Benchmark for Ba7SiO4(BO3)3Br (P63mc)

### Volume
| source | value | notes |
|---|---|---|
| experiment | 16.14 Å³/atom | 296 K, diffraction |
| DFT (r2SCAN) | 16.41 Å³/atom | calculated |
| r²SCAN+rVV10 | 16.14 Å³/atom | calculated |